Calculated properties

Within DFT-HSE06, YbAuAs (P63/mmc) is found to have a computed band gap of 0.00 eV.
Within DFT-HSE06, K3Mn2O8 (C2/m) is found to have a computed band gap of 0.18 eV.
Within r2SCAN+rVV10, NpSe2I2 (C2/m) is found to have a computed band gap of 0.75 eV.
K2NpCl6 (C2/m) was studied in DFT-HSE06, where its computed band gap equals 3.60 eV.
Within DFT-HSE06, C14H8Cl2N2O4 (P-1, No. 2) is found to have a computed band gap of 2.20 eV.
MnCoNiSb (F-43m, No. 216) was studied in DFT-r2SCAN, where its computed band gap equals 0.00 eV.
SrGa2Te4 (I4/m, No. 87) was studied in DFT-HSE06, where its computed band gap equals 1.04 eV. Experimentally, SrGa2Te4 (I4/mcm) has a band gap of 0.93 eV (powder, 295 K, diffuse reflectance).
ScCm(BO3)2 (R-3, No. 148) was studied in DFT-HSE06, where its computed band gap equals 5.99 eV.